Computed values

| Crystal | Symmetry | Case | Theory | Remark | Highest zone-center phonon [cm⁻¹] | experiment |
|---|---|---|---|---|---|---|
| VRbCl3 | No. 194 | +0.75% (0001) biaxial strain | MACE-MPA-0 (machine-learned potential) | without LO-TO splitting | 253 | - |
| TiSr2GeO6 | No. 225 | - | PBEsol+U | without LO-TO splitting | 816 | - |
| Ga10Pt2ScY | No. 47 | - | PET-OMat-S (machine-learned potential) | without LO-TO splitting | 224 | - |
| TiO2 | Pnma | - | DFT (PBEsol) | without LO-TO splitting | 1006 | TiO2 (rutile, P42/mnm): highest zone-centre phonon = 826 cm⁻¹ (Raman) |
| MoW2Si6 | No. 21 | +1.5% (001) biaxial strain | DFT (PBEsol) | without LO-TO splitting | 422 | - |
| wurtzite boron phosphide | - | +1% (0001) biaxial strain | GFN1-xTB (tight binding) | without LO-TO splitting | 777 | unstrained BP (zinc blende, F-43m): highest zone-centre phonon = 794 cm⁻¹ (300 K, Raman scattering) |
| GaInSb2 | No. 156 | - | BLYP+D3 | without LO-TO splitting | 196 | - |
| Ga3In5N8 | No. 35 | - | PET-MAD-S 1.6 (machine-learned potential) | without LO-TO splitting | 646 | - |
| Ag2Ba2PAs | No. 187 | - | DFT (PBEsol) | without LO-TO splitting | 207 | - |
| Ru2MoTi | No. 123 | - | MACE-MPA-0 (machine-learned potential) | without LO-TO splitting | 267 | - |
| Sn3S2Se | No. 164 | - | DFT (PBEsol) | without LO-TO splitting | 224 | - |
| CoCuSe2 | No. 156 | - | PET-OMat-S (machine-learned potential) | not the ground state; without LO-TO splitting | 253 | - |
| NiBr2 | - | sheet, on the lattice of NiCl2 | DFT-LDA | without LO-TO splitting | 240 | - |
| Zn2SSe | No. 156 | uniaxially strained by -1% along [11-20] | SevenNet-0 (machine-learned potential) | without LO-TO splitting | 262 | - |
| 1T-platinum diselenide | - | uniaxially strained by -1% along [0001] | PBE+D3(BJ) | without LO-TO splitting | 216 | - |
| Al2ScLaO6 | No. 121 | - | MACE-MPA-0 (machine-learned potential) | without LO-TO splitting | 748 | - |